Computed values

Crystal  Space group  System  Method  Remark  Result  measured
Co₄Hf₄Si₇  I4/mmm  uniaxially strained by -1% along [001]  MACE-MPA-0 (machine-learned potential)  -  strain-induced change in total energy 1.421 meV atom⁻¹; uniaxial tensile stress (negative in compression) -3.317 GPa  -
La8S  P-62m  -  WC  doubtful: it includes the strain energy of another functional's geometry  formation energy from the elements -0.40 eV atom⁻¹  -
WMoS₂Se₂  P6̄m2  -  PET-OMAD-S+D3(BJ) (machine-learned potential)  -  lowest optical phonon frequency at Γ (imaginary shown as negative) 33.61 cm-1  -
Li₆CuGa  P6̄m2  -  r²SCAN+D3(BJ)  -  electronic DOS in a window of about ±0.2 eV centered on the Fermi energy 0.351 states/eV per atom  -
PtSn₄  Ccce  biaxial ε∥ = +1.5%, (001) plane  rSCAN  doubtful  electronic DOS in a window of about ±0.2 eV centered on the Fermi energy 0.325 states/eV per atom; strain-induced change in total energy 3.557 meV atom⁻¹  -
Pb₂AlNbO₆  P4/mmm  biaxial ε∥ = +1%, (001) plane  PBEsol  -  strain-induced change in total energy 2.687 meV atom⁻¹; avg. in-plane stress (+ = tension) 3.505 GPa  -
SiCoGe  P6̄2m  -  PBE  -  electronic DOS in a window of about ±0.2 eV centered on the Fermi energy 0.710 states/eV per atom  -
TiSb  P6₃/mmc  initially wurtzite  PET-OMAD-S (machine-learned potential)  -  cell volume per atom 25.8 Å3/atom  volume 22.91 Å³/atom (diffraction)
Co3Sn2S2  R-3m  +0.5% biaxial strain in the (0001) plane  HSE06  -  total magnetic moment per atom 0.14 μB per atom  unstrained Co3Sn2S2 (R-3m): saturation moment per atom 0.1243 μB (powder, magnetisation)
ZrS₂  -  2D slab, uniaxial ε = +1% along the shortest lattice translation  HSE06  -  IP 7.05 eV  -
In₅P₃As₂  R3m  biaxial ε∥ = -1.2%, (0001) plane  GFN1-xTB (tight binding)  -  cell volume per atom 26.7 Å3/atom  -
Ag3AuI4  P3m1  -1.5% biaxial strain in the (0001) plane  PBE+D3(BJ)  -  unit-cell edge length a 4.334 angstrom; cell parameter along the c axis 14.79 angstrom; ρ 7.093 g/cc; mean nearest-neighbor separation 2.864 angstrom; shortest Ag–neighbor distance in the first coordination shell 2.858 angstrom; distance from Ag to its farthest first-shell neighbor 2.925 angstrom  -
Sn₄GeSTe₄  R3m  -  PET-OMat-S (machine-learned potential)  -  elastic stiffness c44 11.97 GPa; polycrystalline Poisson's ratio ν (Hill average) 0.318; longitudinal sound velocity vl (polycrystalline) 2.727 km/s; isotropic aggregate VS 1.408 km/s; elastic Debye temperature θD 149.9 K  -
SnZn₃O₄  Cm  -  PBEsol  -  conduction-band effective mass 0.61 m_0  -
α-LiFeO2-type LiInO₂  -  biaxial ε∥ = +1.2%, (001) plane  PBE  -  strain-induced change in total energy 1.750 meV atom⁻¹; avg. in-plane stress (+ = tension) 2.114 GPa  -
LaLuO₃  P2₁/m  -  PBEsol  -  ρ 8.467 g/cc; mean nearest-neighbor separation 2.238 angstrom; unit-cell edge length a 5.798 angstrom; b lattice parameter 3.729 angstrom; cell parameter along the c axis 6.566 angstrom; angle between the a and c axes of the conventional cell 90.70 deg  -
TaSF₂  P4/mmm  biaxial ε∥ = +1%, (001) plane  PBEsol  -  electronic DOS in a window of about ±0.2 eV centered on the Fermi energy 0.464 states/eV per atom; average Fermi velocity 5.026 10⁵ m/s; strain-induced change in total energy 3.099 meV atom⁻¹; avg. in-plane stress (+ = tension) 2.740 GPa  -
B8 FeO  P6₃/mmc  -  PBE  not the ground state  total magnetic moment per atom 2.00 μB per atom  -
AgP₂BiSe₆  -  2D slab, ε_biax = -1.5% in plane  PW91  doubtful  EA 4.24 eV  -
Hf₂BO  R3̄m  -  PBEsol  -  cell volume per atom 12.7 Å3/atom  -
HgSe  P6₃/mmc  -  LDA  -  bulk elastic modulus 76 GPa  HgSe (F-43m): bulk modulus 48.3 GPa
Y₆ScInN₈  C2/m  -  r²SCAN+rVV10  -  conduction-band effective mass 0.29 m_0  -
InGa3O6  Cm  -  PW91  -  calculated band gap 1.64 eV  (In0.25Ga0.75)2O3 (alloy): band gap 4.55 eV (film)
GaScO3  R3m  -  PBE  -  conduction-band effective mass 0.28 m_0  -
NiAuAg₆In₄  Cm  -  r2SCAN  -  shortest In–neighbor distance in the first coordination shell 2.772 angstrom; distance from In to its farthest first-shell neighbor 3.242 angstrom  -
Ca6CN2Te  P4/mmm  -  PBEsol  -  calculated minimum direct band gap 0.278 eV  -
Mg3MnSi2O8  P21/c  -  PBE+U  -  unit-cell edge length a 4.854 angstrom; b lattice parameter 10.37 angstrom; cell parameter along the c axis 7.774 angstrom; angle between the a and c axes of the conventional cell 128.2 deg  -
Li₂TaAsO₆  R3  biaxial ε∥ = +1.2%, (0001) plane  PBE  -  lattice strain perpendicular to the (0001) planes -0.754 %  -
Ta₂VC₃  C2/c  -  r2SCAN  -  shortest V–neighbor distance in the first coordination shell 2.090 angstrom; distance from V to its farthest first-shell neighbor 2.273 angstrom  -
Y₂ScNb  Pmm2  -  PET-OMat-S (machine-learned potential)  -  GH 27.94 GPa; E_VRH 72.27 GPa; polycrystalline Poisson's ratio ν (Hill average) 0.294; longitudinal sound velocity vl (polycrystalline) 4.341 km/s; isotropic aggregate VS 2.346 km/s; elastic Debye temperature θD 263.8 K  -
K4SbVO6  P3  -  HSEsol  -  calculated minimum direct band gap 2.853 eV  -
MoNbN2  P3m1  at 10 GPa  r2SCAN  -  cell volume per atom 11.6 Å3/atom  -